DFT results

## alpha-quartz SiO2 in P3221
HSE06@PBE results
calculated lowest direct bandgap: 7.838 eV
measured: SiO2 (P42/mnm): optical gap = 8.75 eV (single crystal, 290 K, optical absorption threshold)

## sphalerite (zinc(II) sulfide), (110) surface plane, 3.8 Å thick film
PBEsol results
calculated lowest direct bandgap: 2.828 eV
measured: bulk ZnS (zinc blende, F-43m): band gap = 3.68 eV (direct, bulk)

## ZnO in F-43m, (110) surface, 9.7 Å film
PBE0@PBE results
calculated lowest direct bandgap: 3.521 eV
measured: bulk ZnO (zinc blende, F-43m): band gap = 3.27 eV

## ordered Ga0.5Al0.5N, thin film exposing the (11-20) face, roughly 8 angstroms thick
HSE06@PBE results
calculated lowest direct bandgap: 3.427 eV

## wurtzite Si0.5Ge0.5 in P63mc, (10-10) surface plane, 13.6 Å thick hydrogen-passivated film
HSE06@PBE results
calculated lowest direct bandgap: 1.337 eV

## alpha-gallia in R-3c, (0001) surface plane, 6.7 Å thick film
PBE results
calculated lowest direct bandgap: 3.175 eV
measured: bulk Ga2O3 (α (corundum), R-3c): smallest direct gap = 5.3 eV

## cuprous iodide in P3m1, nanosheet, thickness 1 layer
PBE+D3(BJ)+SOC results
calculated lowest direct bandgap: 2.303 eV
measured: bulk CuI (γ, zincblende, F-43m): band gap = 3.12 eV (0 K, direct)

## ScGe2SbSe5 in P3m1, nanosheet, thickness 1 layer
HSEsol results
calculated lowest direct bandgap: 1.064 eV

## ordered Sn0.5Ge0.5BrI in P2/m
HSE06@PBE results
calculated lowest direct bandgap: 2.350 eV

## GaBP2 in P3m1, (11-20) surface plane, 3.5 Å thick film
HSE06@PBE results
calculated lowest direct bandgap: 2.025 eV

## ordered Sn0.25Si0.25Ge0.5 in P3m1, (11-20) surface plane, 4.1 Å thick hydrogen-passivated film
PBEsol results
calculated lowest direct bandgap: 2.704 eV

## Al2PSb in R3m
PBE0@PBE results
calculated lowest direct bandgap: 1.752 eV

## Al3PAsSb in Imm2, (010) surface, 6.2 Å film
HSE06 results
calculated lowest direct bandgap: 0.880 eV

## orthorhombic germanium(II) selenide
HSE06@PBE results
calculated lowest direct bandgap: 1.419 eV
measured: smallest direct gap = 1.21 eV (orthorhombic layered, 300 K, photoreflectance)

## SrCdSnH2 in P3m1, (11-20) surface plane, 7.1 Å thick film
LDA results
calculated lowest direct bandgap: 0.695 eV

## CdGeCl6 in R3, nanosheet, 2L
HSE06@PBE results
calculated lowest direct bandgap: 3.827 eV